Simulation summary

When hcp Co (biaxial ε<sub>∥</sub> = -1.5%, (0001) plane) is calculated with DFT (PBE), the lattice parameter along the a axis is 2.451 Å, the cell length c is 4.059 Å, the volumetric mass density is 9.272 g/cm³, the mean nearest-neighbor separation is 2.451 Å, the minimum distance from Co to its nearest neighbors is 2.451 Å and the distance from Co to its farthest first-shell neighbor is 2.474 Å. In experiments on unstrained Co (hcp, P63/mmc), a = 2.507, c = 4.07 Å (298 K, average of several determinations). In experiments on unstrained Co (α, hcp, P63/mmc), the density is 8.9 g/cm³ (293 K).
We ran DFT (PBEsol) on rhombohedral Na<sub>2</sub>Mg<sub>2</sub>CO (space group R3m) and found that its lattice parameter along the a axis is 3.803 Å, its cell length c is 22.08 Å, its volumetric mass density is 2.208 g/cm³ and its mean nearest-neighbor separation is 2.329 Å.
When Ti3Pt3GeSi2 (space group P-62m) is calculated with DFT (PBEsol), the lattice parameter along the a axis is 6.401 Å, the cell length c is 3.789 Å, the volumetric mass density is 10.60 g/cm³ and the mean nearest-neighbor separation is 2.493 Å.
We ran DFT-LDA on cubic C (space group Fd-3m) and found that its lattice parameter along the a axis is 3.533 Å, its volumetric mass density is 3.619 g/cm³ and its mean nearest-neighbor separation is 1.530 Å. Experimentally, C (Fd-3m) has a = 3.567 Å (diamond, 298 K, natural specimen, X-ray diffraction) and a density of 3.515 g/cm³ (diamond, 298 K).
We ran DFT (PBE) on Sr2V2Ir4Ge3 (space group Cmcm) and found that its lattice parameter along the a axis is 10.29 Å, its lattice parameter b is 7.582 Å and its cell length c is 11.46 Å.
We ran DFT (PBE) on rhombohedral PbMg<sub>3</sub>S<sub>4</sub> (space group R3m) and found that its lattice parameter along the a axis is 4.087 Å, its cell length c is 42.76 Å, its volumetric mass density is 3.288 g/cm³, its mean nearest-neighbor separation is 2.514 Å, its minimum distance from Pb to its nearest neighbors is 2.772 Å and its distance from Pb to its farthest first-shell neighbor is 3.073 Å.
When orthorhombic MoAg (space group Cmmm) (biaxial ε<sub>∥</sub> = +0.8%, (001) plane) is calculated with DFT (PBEsol), the lattice parameter along the a axis is 3.750 Å, the lattice parameter b is 3.774 Å, the cell length c is 4.466 Å, the volumetric mass density is 10.71 g/cm³, the mean nearest-neighbor separation is 2.660 Å and the minimum distance from Ag to its nearest neighbors is 2.660 Å.
When clinopyroxene MgGeO3 (space group C2/c) (at 6 GPa) is calculated with DFT (PBE), the lattice parameter along the a axis is 9.586 Å, the lattice parameter b is 8.902 Å, the cell length c is 5.171 Å, the volumetric mass density is 4.435 g/cm³, the mean nearest-neighbor separation is 1.816 Å and the minimum distance from Mg to its nearest neighbors is 2.022 Å. Experiment gives MgGeO3 (C2/c) a = 9.604, b = 8.937, c = 5.16 Å (298 K, X-ray powder diffraction, on the paper's own axes). Experiment gives MgGeO3 (ilmenite, R-3) at ambient pressure a density of 4.97 g/cm³.